Calculated properties

B2NP [#156], ε_[0001] = +1%, uniaxial by GFN1-xTB (tight binding) (remark: without LO-TO splitting) -> highest optical phonon frequency at Γ 919 cm⁻¹
layered α-lithium aluminum oxide by DFT-PBEsol -> static dielectric constant 11.2
rock-salt CsH [Fm-3m] by DFT-PBE (remark: without LO-TO splitting) -> highest optical phonon frequency at Γ 354 cm⁻¹
ordered Mg0.5Cd0.25Zn0.25O [#160] by PET-OMat-S (machine-learned potential) -> mean atomic volume 10.8 Å^3/atom
FeNi2 [#139] by DFT-PBE -> magnetic moment 1.26 Bohr magnetons per atom; vs measured: FeNi2 (alloy, Fm-3m): saturation moment per atom 1.444 μB (2 K, SQUID)
GaAl2BN4 [#25] by DFT (LDA) -> electron effective mass 0.37 m₀
HgZnTe2 [P-4m2], +1.5% biaxial strain in the (110) plane by DFT-PBE (remark: without LO-TO splitting) -> highest optical phonon frequency at Γ 158 cm⁻¹
rutile germania [#136], at 5 gigapascals by DFT-PBE -> G_VRH 128.2 GPa, VRH Young's modulus 324.7 GPa, elastic stiffness constant C11 289.2 GPa, elastic stiffness constant C12 180.8 GPa, elastic stiffness constant C13 169.6 GPa; vs measured: GeO2 (rutile structure, P42/mnm) at ambient pressure: C11 337.2 GPa (298 K), C12 188.2 GPa (298 K), C13 187.4 GPa (298 K); GeO2 (rutile, P42/mnm) at ambient pressure: shear modulus 150.9 GPa (293 K, Hill average of single-crystal elastic constants, ultrasonic pulse); GeO2 (tetragonal, P42/mnm) at ambient pressure: Young's modulus 378 GPa
HfVO4 [#26], ε_[001] = +0.5%, uniaxial by DFT-r2SCAN -> magnetic moment 0.17 Bohr magnetons per atom
PbGe5 [#4], under biaxial strain of +1% in the (001) plane by DFT (LDA) (remark: doubtful: the gap is so narrow that the bands may be crossed or inverted) -> calculated lowest direct band-gap energy E_dir 0.658 eV
rock-salt RbCl [Fm-3m] by SevenNet-0 (machine-learned potential) -> bulk modulus 12 GPa; vs measured: bulk modulus 15.6 GPa (rocksalt, 293 K)
Pb6S5Se [#164] by DFT-PBEsol -> G_VRH 32.43 GPa, VRH Young's modulus 82.13 GPa, elastic stiffness constant C11 99.83 GPa, elastic stiffness constant C12 30.18 GPa, elastic stiffness constant C13 45.61 GPa